Computed values

GGA-PBE predicts that ZrSnSe4 (space group I-4, #82) ((001) plane strained biaxially by +3%, remaining dimensions unchanged) has a directionally averaged hole effective mass (harmonic mean) of 1.147 m_0, a strain energy of 1.872 meV/atom and an average in-plane stress (tensile positive) of 0.396 GPa.

r²SCAN predicts that SnHfO4 (space group P-4m2, #115) (remark: doubtful: it includes the strain energy of another functional's geometry) has a ΔE_f of -2.8 eV/atom.

r²SCAN gives Pt6PbSi2 (space group P-6) (on the lattice of Pt6GeSi2) a density of states within about 0.2 eV of the Fermi energy of 0.167 states/eV per atom.

GGA-PBE gives GeSe (space group P63mc) (remark: doubtful: it includes the strain energy of another functional's geometry) a total energy with respect to the NaCl-type structure of 101.7 meV/atom.

r²SCAN gives a two-dimensional structure of SnHf2S3Se3 (isotropic in-plane strain of +3%) a conduction band minimum below the vacuum level of 5.6 eV.

PBE+U predicts that Cr2AgYO6 (space group Pmn2_1, #31) has a magnetic moment per atom of 0.4 μB per atom.

GGA-PBE gives Fe8Zr6Be15 (space group Fm-3m, #225) a largest single-site spin moment (m_max) of 1.730 μB.

LDA predicts that Co3Pd3FeMn (space group P2/m, #10) (+4.5% isotropic strain within the (010) plane) has a density of states within about 0.2 eV of the Fermi energy of 1.048 states/eV per atom, a spin polarization ratio near the Fermi energy of -47.50 % and a largest single-site spin moment (m_max) of 3.303 μB.

GGA-PBEsol gives Co2PAs2Cl (space group P2_1, #4) (sheared by +2.4% between the [001] and [010] axes) a strain energy of 1.770 meV/atom and a tangential stress of 1.610 GPa.

GGA-PBEsol predicts that SnSi3 (space group P-3m1) (remark: without LO-TO splitting) has a highest phonon wavenumber at q = 0 (without LO–TO splitting) of 468 cm⁻¹.

PET-OMAD-S (machine-learned potential) gives SrPd5 (space group P6/mmm) a lowest Γ-point phonon frequency excluding acoustic modes (imaginary reported as negative) of 66.04 cm⁻¹.

r²SCAN gives Ga3PAs2 (space group P6_3mc, #186) (remark: doubtful: it includes the strain energy of another functional's geometry) a configurational energy relative to the ordered P3m1 structure containing 33% unlike pairs of -0.020 meV/atom.

PBE+D3(BJ) predicts that AuNaClI (space group Pmm2, #25) has a m_e* of 0.24 m_0.

GGA-PBEsol predicts that zinc oxide has a ΔE_f of -1.5 eV/atom. When ZnO (P63mc) is measured, the formation enthalpy is -83.17 kcal/mol (wurtzite).

GGA-PBEsol gives w-boron nitride (-0.75% isotropic strain within the (0001) plane) an atomic volume of 6 Å³ per atom. As measured, unstrained BN (F-43m) has a volume of 5.91 Å³/atom (diffraction).

PBE+U gives Co3BiLi4O8 (space group C2/m, #12) a magnetic moment per atom of 0.1 μB per atom.

HSE06 predicts that ZrTi3CrN5 (space group I4mm, #107) ((001) plane strained biaxially by -2.4%, remaining dimensions unchanged) has a magnetic moment per atom of 0.2 μB per atom.

GGA-PBEsol predicts that ordered InSe0.75S0.25 (space group Pm-3m, #221) (+3% strain applied along the [111] axis) has a density of states within about 0.2 eV of the Fermi energy of 0.497 states/eV per atom and an axial stress under uniaxial loading (tensile positive) of 1.062 GPa.

GGA-PBEsol predicts that ordered Hf0.5Ti0.5O2 (space group P2_1, #4) has a computed energy band gap of 2.5 eV. In experiments on Hf0.5Ti0.5O2 (orthorhombic, Pbcn), the optical gap is 3.42 eV (film, annealed, indirect allowed transition, XPS Hf:Ti 0.38:0.62, optical absorption).

PET-OMat-S (machine-learned potential) predicts that lithium aluminum selenide (space group R3m, #160) has an elastic stiffness coefficient c44 of 11.46 GPa.

GGA-PBE gives indium phosphide a polycrystalline Poisson's ratio ν (Hill average) of 0.277, an empirically predicted hardness H_V of 4.674 GPa, a polycrystalline longitudinal elastic wave velocity v_l of 4.699 km s⁻¹, an aggregate shear-wave velocity V_S of 2.608 km s⁻¹ and a Debye temperature from elastic constants of 289.7 K. Experiment gives it a Poisson's ratio of 0.36, a microindentation hardness of 4.1 GPa, a longitudinal speed of sound of 5.13 km/s (zincblende, 300 K), a transverse speed of sound of 3.103 km/s (zincblende, 300 K, one of two shear modes) and a Debye temperature of 321 K.

GGA-PBE predicts that Ba3SrNb2O9 (space group P63/mmc) (-2.25% biaxial strain in the (0001) plane, other dimensions held) has a strain energy of 12.35 meV/atom and an average in-plane stress (tensile positive) of -5.193 GPa.

GGA-PBE gives ordered Hf0.75Zr0.25O2 (space group Amm2, #38) (+0.75% isotropic strain within the (001) plane) a computed energy band gap of 4.3 eV.

LDA (VWN) gives a two-dimensional structure of Bi2SeTe2 a directionally averaged hole effective mass (harmonic mean) of 0.719 m_0.